Crystal & Symmetry & Case & Functional & Remark & Result & observed \\
\hline
orthorhombic Hf6 Ta1 Zr1 & #38 & - & HSE06 & - & heat of formation 0.12 eV per atom & - \\
cubic Fe4 Ga1 Sc1 & #216 & spins tetrahedral & HSE06 & - & electronic density of states near the Fermi level (within about 0.2 eV) 0.538 states/eV per atom; maximum spin magnetic moment on a single atom 2.522 μ_B & - \\
orthorhombic Fe2 Ni3 Pt2 & #65 & -0.5% uniaxial strain along [100] & BEEF-vdW & - & electronic density of states near the Fermi level (within about 0.2 eV) 1.086 states/eV per atom; spin polarization P close to the Fermi level -56.35 %; maximum spin magnetic moment on a single atom 2.655 μ_B & - \\
Zr2CdN & Cmcm & - & PBEsol & - & heat of formation -1.11 eV per atom & - \\
cubic yttrium monoselenide (YSe) & #221 & - & WC & - & electronic density of states near the Fermi level (within about 0.2 eV) 0.922 states/eV per atom; average Fermi velocity 3.956 10⁵ m/s & - \\
cubic ordered Ta0.75Nb0.25FeCoGa & #215 & -1.5% biaxial strain in the (111) plane & PBEsol & - & total magnetic moment per atom 0.25 μB/atom & - \\
rhombohedral graphite (carbon) & - & +1.2% uniaxial strain along [1-100] & LDA & - & cell volume per atom 8.7 Å^3/atom & unstrained C (R-3m): volume 8.74 Å³/atom (diffraction) \\
tetragonal Co3 Mo1 Pt3 Ti1 & #115 & -2.25% biaxial strain in the (001) plane & r2SCAN-L & - & total magnetic moment per atom 0.41 μB/atom & - \\
Pt2Au3 & I4/mmm & - & PBEsol & - & K0 215 GPa & - \\
hexagonal tantalum carbide (TaC) & #194 & started as NiAs type & LAK & - & heat of formation -0.33 eV per atom & TaC (Fm-3m): formation enthalpy -143.6 kJ/mol (298 K) \\
trigonal S2 Sc2 Te1 & #164 & - & SOGGA & - & effective mass of electrons 0.79 m0 & - \\
triclinic C12H4F4Cl2O2 & #2 & at 4 GPa & r2SCAN+D3(BJ) & - & cell parameter a 5.159 Å; cell parameter along the b axis 5.235 Å; lattice parameter c 9.325 Å; ρ_calc 2.206 g/cm³; mean nearest-neighbor separation 1.264 Å; smallest first-neighbour distance of carbon 1.078 Å & - \\
monoclinic Ge1 Ni5 & #12 & -1% biaxial strain in the (100) plane & r2SCAN & - & maximum first-shell Ni–neighbour separation r_max 2.501 Å; perpendicular strain ε⊥ along the (100) normal 0.867 % & - \\
tetragonal Al1 Pd2 Pt2 & #139 & +3% uniaxial strain along [100] & r2SCAN & doubtful & strain energy per atom 4.502 meV atom⁻¹ & - \\
rhombohedral Hg1 Se7 Zn6 & #160 & - & PET-MAD-S 1.6 (machine-learned potential) & without LO-TO splitting & highest-frequency Γ mode without LO–TO splitting 239 cm-1 & - \\
Y4SeTe5 & C2/m & - & PBEsol & - & Debye characteristic temperature from elastic data 192.9 K & - \\
monoclinic strontium superoxide (SrO4) & #15 & - & r2SCAN & - & ρ_calc 4.063 g/cm³; mean nearest-neighbor separation 1.585 Å; cell parameter a 4.906 Å; cell parameter along the b axis 7.958 Å; lattice parameter c 6.361 Å; cell angle beta (conventional cell) 93.51 ° & - \\
monoclinic ordered K1.5Rb1.5H2F & #5 & - & BEEF-vdW & doubtful: it includes the strain energy of another functional's geometry & heat of formation -1.09 eV per atom & - \\
monoclinic Hf1 Pt1 Se8 Zr2 & #6 & - & HSE06+D3(BJ) & doubtful: it includes the strain energy of another functional's geometry & relative energy vs. P2/m ordering -2.821 meV atom⁻¹ & - \\
B2 NiHf & #221 & - & HSE06 & - & c44 42.09 GPa; Poisson's ratio νH in the Hill approximation 0.394; longitudinal wave velocity of the polycrystalline aggregate 4.104 km/s; polycrystalline transverse sound velocity 1.719 km/s; Debye characteristic temperature from elastic data 230.2 K & - \\
Fe4PtPd3 & P4/mmm & - & vdW-DF-cx & - & total magnetic moment per atom 1.63 μB/atom & - \\
monoclinic Cd1 Pb4 S2 Te3 & #8 & at 1 GPa & PBEsol & doubtful: the gap is so narrow that the bands may be inverted & effective mass of electrons 0.19 m0 & - \\
rock salt sodium fluoride & #225 & -0.8% biaxial strain in the (001) plane & TASK & doubtful: differences from other cells or methods may come from unequal k-meshes, smearings or other settings & effective mass of electrons 0.62 m0 & - \\
hexagonal Hg1 La1 Pb1 & #186 & - & PBEsol & - & c33 68.75 GPa; c44 30.98 GPa; Poisson's ratio νH in the Hill approximation 0.325; longitudinal wave velocity of the polycrystalline aggregate 2.777 km/s; polycrystalline transverse sound velocity 1.415 km/s; Debye characteristic temperature from elastic data 155.7 K & - \\